Simulation summary

Mg2Sn3Ge3O8 (space group Pm) by PBEsol => volume 14.1 Å³ per atom
2H-tin disulfide (space group P-3m1), sheet, 2 layers by vdW-DF-cx => calculated smallest direct gap 1.702 eV [experiment: bulk SnS2 (CdI2 type (C6), P-3m1): smallest direct gap = 2.88 eV (direct transition, optical absorption)]
As2STe2 (space group C2/m) by PET-OMat-S+D3(BJ) (machine-learned potential) (remark: doubtful: it relaxed to a cell whose proportions differ from the given one's by over 8%) => energy of formation -0.04 eV per atom
C2NZr3 (10-10) (space group P6322), 9.7 Å film by LDA (remark: doubtful: it includes the strain energy of another functional's geometry) => surface energy 3.12 J/m²
4H-tin diselenide, sheet, 3 layers by PBE+D3(BJ) => calculated band gap 0.50 eV [experiment: bulk SnSe2 (phase not stated): band gap = 1.0 eV (single crystal, indirect)]
lithium chromate(V) (space group Pmn21), F_O (site 2 of 3), 12.5% F by PBEsol => net spin moment of the cell 3 μB, largest spin moment on one atom 1.716 μB
PbO (space group Pmn21), sheet, 1 layer by r2SCAN+D3(BJ) => hole mass (harmonic mean over directions) 0.608 m_e
Ge4NiRu (11-20) (space group R-3m), 6.1 Å film by PET-OMAD-S (machine-learned potential) => surface energy 1.09 J/m²
ZrTi3N4 (space group Cmmm), P substituting for N (next to 5 Ti and 1 Zr), 1 in 16 by PBE => substitution energy 3.12 eV
ordered Sc0.6In0.4N (100) (space group C2/m), 9.2 Å film by PBEsol => surface energy 2.45 J/m²
GeN6Si2Zn3 (space group C2/m) by WC (remark: doubtful: it includes the strain energy of another functional's geometry) => energy of mixing from ZnSiN2 and ZnGeN2 in the R-3m structure 11.10 meV/atom
zirconium nitride chloride (space group R-3m), sheet, 2 layers by rev-vdW-DF2 => mean electron mass 0.58 electron masses
SnSiO4 (space group Cmmm) by HSE06@PBE => calculated band gap 3.73 eV
tantalum pentoxide (space group Cmmm), Ti_Ta, under +0.8% of biaxial strain in the (001) plane, 1 in 12 by PBEsol => substitution energy 1.84 eV
HfSe2SnTe2 (space group Pm), sheet, 1 layer by PBE+D3(BJ) => density of states within about 0.2 eV of the Fermi level 0.249 states/eV per atom
PbS2Sn (10-10) (space group R-3m), 7.3 Å film by PBE => electron affinity 4.19 eV
Cl2IY3, sheet by MACE-MPA-0 (machine-learned potential) => energy of formation -1.42 eV per atom
ordered WS1.75Te0.25 (space group Cm), sheet, 2 layers by HSE06@PBE => calculated band gap 1.55 eV
MgBeO2 (space group P3m1) by r2SCAN (remark: doubtful: it includes the strain energy of another functional's geometry) => energy of formation -2.78 eV per atom
NaCl-type tin arsenide (001), 8.6 Å film by PBE (remark: doubtful: it includes the strain energy of another functional's geometry) => surface energy 0.41 J/m²
CCrHf2N2 (11-20) (space group P3m1), 4.8 Å film by PBEsol => surface energy 3.16 J/m²
B4HfMg (space group Pmmm) by PBEsol => density of states within about 0.4 eV of the Fermi level 0.216 states/eV per atom
GaGeSbTe4, In_Ge in a sheet, 1 in 4 by PET-MAD-S 1.6 (machine-learned potential) => substitution energy -0.86 eV
gold (111), 4.7 Å film by revPBE => surface energy 0.84 J/m² [experiment: Au (fcc, Fm-3m): mean surface energy = 1.4 J/m² (solid surface tension)]
GeSi5W3 (space group Fmm2), vanadium at the tungsten position (next to 1 Ge and 9 Si), 1 in 9 by PBEsol => substitution energy -0.38 eV
ordered Ga0.5Al0.5N (010) (space group Cm), 4.7 Å film by MACE-MPA-0+D3(BJ) (machine-learned potential) => surface energy 2.33 J/m²
cesium dichloroiodide (11-20) (space group R-3m), 15.0 Å film by HSE06@PBE => ionization potential 6.39 eV
LuCu5 (space group I-4m2), Y substituting for Lu, under -2% of biaxial strain in the (001) plane, 1 in 4 by PBEsol => lattice constant a 4.776 Å, lattice constant c 7.030 Å, mean distance from the doped site to its 16 nearest neighbours 2.894 Å, change in volume per atom 0.512 %
SbAs4 (space group C2/m), neutral As-on-Sb antisite, 30-atom cell, Sb-rich by PBEsol (remark: doubtful: it includes the strain energy of another functional's geometry) => defect formation energy -0.01 eV
FeCoNi (space group Imm2) by PBE => net moment 1.62 μB per atom [experiment: Fe0.333Co0.333Ni0.333 (alloy, Fm-3m): saturation moment per atom = 1.702 μB (5 K, SQUID magnetometry)]
tetradymite-type Sb2SeTe2, under +2% of biaxial strain in the (0001) plane by PBE+D3 => calculated gap between filled and empty levels 0.105 eV
C6Cr2Ta3V (space group P3) by revPBE => density of states within about 0.4 eV of the Fermi level 0.481 states/eV per atom, energy of mixing from VTaC2 and CrTaC2 in the P-6 structure -15.82 meV/atom